| Crystal | Space group | System | Functional | Remark | Result | measured |
|---|---|---|---|---|---|---|
| I2BrF | C2/m | - | HSE06+D3(BJ) | - | mean atomic volume 32.6 Å^3/atom | - |
| wurtzite cadmium(II) selenide | P6_3mc | - | r2SCAN meta-GGA | - | elastic constant C44 12.93 GPa; ν (Hill average) 0.368; longitudinal sound speed in the polycrystalline material 3.611 km/s; aggregate shear-wave velocity V_S 1.651 km/s; Debye temperature from elastic constants 180.3 K | C44 13.17 GPa (hexagonal), Poisson's ratio 0.37, longitudinal speed of sound 3.86 km/s (300 K), transverse speed of sound 1.59 km/s, Debye temperature 180 K |
| AuAs | Cmcm | - | PET-OMAD-S (machine-learned potential) | - | arithmetic mean of the Voigt and Reuss shear moduli 12.41 GPa; Hill-averaged Young's modulus 35.28 GPa; ν (Hill average) 0.422; longitudinal sound speed in the polycrystalline material 2.929 km/s; aggregate shear-wave velocity V_S 1.076 km/s; Debye temperature from elastic constants 131.7 K | - |
| Cu2ScMg | Fm-3m | -2% equibiaxial strain in (111) | HSE06 hybrid DFT | - | mean atomic volume 16.0 Å^3/atom | - |
| Al2InN3 | Imm2 | - | DFT (PBEsol) | - | mean atomic volume 11.9 Å^3/atom | - |
| ordered Bi2Te1.5S1.5 | Pmn2_1 | - | HSE06+D3(BJ) | - | computed E_gap 1.19 eV | Bi2Te1.5S1.5 (alloy, R-3m): band gap 0.2 eV (ARPES at 10-80 K) |
| Mg3ZnSi2O8 | Cm | +1% uniaxial strain along [001] | r2SCAN meta-GGA | - | strain-induced change in total energy 0.838 meV atom⁻¹; uniaxial stress (tension positive) 3.056 GPa | - |
| CdNa2KH5 | Immm | lattice parameters set to KNa2MgH5 values | r2SCAN meta-GGA | without LO-TO splitting | ω_max(Γ) 1516 cm⁻¹ | - |
| AgSbS | C2/m | at p = 3 GPa | HSE06 hybrid DFT | doubtful: this method may have relaxed the cell to another structure than the given one | computed E_gap 0.63 eV | - |
| bismuth monotelluride | Fm-3m | lattice parameters set to InTe values | SCAN | - | electronic density of states near the Fermi level (within about 0.2 eV) 0.611 states/eV per atom; mean Fermi velocity ⟨v_F⟩ 14.80 10⁵ m/s | - |
| Al2In2N3Sb | Pm | - | DFT (PBEsol) | - | mean atomic volume 16.5 Å^3/atom | - |
| LiAlS2O8 | C2/m | - | DFT (PBEsol) | - | aggregate shear-wave velocity V_S 3.404 km/s; Debye temperature from elastic constants 500.8 K | - |